Computed values

[GW (G₀W₀@PBE)] O1-NiO2 (P-3m1), -0.75% biaxial strain in the (0001) plane: computed minimum direct band gap = 1.813 eV
[mBJ] In3AlGa2N6 (P31m): computed minimum direct band gap = 1.619 eV
[GGA-PBE] NbRuAgAl (F-43m): density of electronic states g(E) within roughly 0.2 eV on either side of the Fermi level = 1.026 states/eV per atom, mean Fermi speed = 2.434 10⁵ m/s
[r2SCAN meta-GGA] orthorhombic ditungsten carbide: a = 4.718 Å, lattice constant b = 6.092 Å, c = 5.216 Å, ρ_calc = 16.82 g cm⁻³, mean NN distance = 2.108 Å [experiment: a = 4.719, b = 6.017, c = 5.181 Å (single crystal, single-crystal X-ray diffraction, on the paper's own axes); W2C (hexagonal (L'3), P63/mmc): density = 17.34 g/cm³ (X-ray density)]
[PBE+D3(BJ)] ZrSSe (P-6m2): ρ_calc = 4.921 g cm⁻³, mean NN distance = 2.636 Å, a = 3.594 Å, c = 12.20 Å, average distance from the Zr site to its 6 nearest neighbors = 2.636 Å
[RPBE] As2SiMoO8 (Pm): me* = 1.70 mₑ
[spline MEAM (force field)] silicon-XII, +2% (0001) biaxial strain (remark: doubtful: this method may have relaxed the cell to another structure than the given one): atomic volume = 17.5 Å3/atom [experiment: unstrained Si (Fd-3m): volume = 20.02 Å³/atom (298 K, diffraction)]
[r2SCAN meta-GGA] tantalum diselenide (TaSe2), free-standing 2D crystal, fixed TaS2 cell: DOS(EF) = 0.687 states/eV per atom
[revPBE] bcc tantalum (remark: doubtful: it includes the strain energy of another functional's geometry): total-energy difference E − E_P42/mnm = 7.23 meV/atom
[SevenNet-l3i5 (machine-learned potential)] KBiRu2O6 (Imm2), -4.5% uniaxial strain along [001]: E_strained − E_unstrained = 8.583 meV/atom, axial stress under uniaxial loading (tensile positive) = -5.200 GPa
[GGA-PBE] Cu2InGaO4 (P-3m1) (remark: doubtful): one-third of the trace of the high-frequency dielectric tensor = 5.638, n_avg (long-wavelength limit, mean over directions) = 2.374
[GGA-PBEsol] IrCuAl5 (Cm): density of electronic states g(E) within roughly 0.2 eV on either side of the Fermi level = 0.330 states/eV per atom